Simulation summary

Q: What does PET-OMat-S (machine-learned potential) give for C40 niobium disilicide in #181 (uniaxial [1-100] strain of +3%)?
A: The volume is 15.1 Å^3/atom.
In the lab, unstrained NbSi2 (P6222) shows a volume of 14.60 Å³/atom (diffraction).

Q: What does GGA-PBEsol give for orthorhombic Mn2Fe3 in #69 (uniaxial [010] strain of +1.2%)?
A: The volume is 10.8 Å^3/atom.

Q: What does SevenNet-l3i5+D3(BJ) (machine-learned potential) give for trigonal lanthanum lutetium oxide in #156?
A: The volume is 14.4 Å^3/atom.

Q: What does GGA-PBEsol give for trigonal InGaPAs in #156?
A: The volume is 24.0 Å^3/atom.

Q: What does SevenNet-l3i5 (machine-learned potential) give for tetragonal Sr2TiSnO6 in #87?
A: The volume is 13.0 Å^3/atom.

Task: estimate the GGA-PBE result for tetragonal YCr9Si4 in #140.
Answer: volume 13.4 Å^3/atom

Q: What does PET-OMAD-S (machine-learned potential) give for monoclinic LiZn2O3 in #15 (uniaxial [010] strain of -0.8%)?
A: The volume is 9.1 Å^3/atom.

Task: estimate the GGA-PBEsol result for Ag3Au3Bi2 in Pm (at 1.5 GPa).
Answer: volume 19.8 Å^3/atom

Q: What does GGA-PBE give for Na2InCrO4 in C2/m (+0.75% biaxial strain in the (001) plane)?
A: The volume is 11.9 Å^3/atom.

Task: estimate the vdW-DF-cx result for D0a NbNi3 ((010) plane strained biaxially by -1.2%).
Answer: volume 11.8 Å^3/atom
When unstrained NbNi3 (Pmmn) is measured, the volume is 12.32 Å³/atom (diffraction).

Q: What does r²SCAN give for tetragonal Al2AsSb in #115 ((001) plane strained biaxially by -1%)?
A: The volume is 25.8 Å^3/atom.

Q: What does r²SCAN give for hexagonal Fe7Co in #187 (under 4 GPa pressure)?
A: The volume is 9.7 Å^3/atom.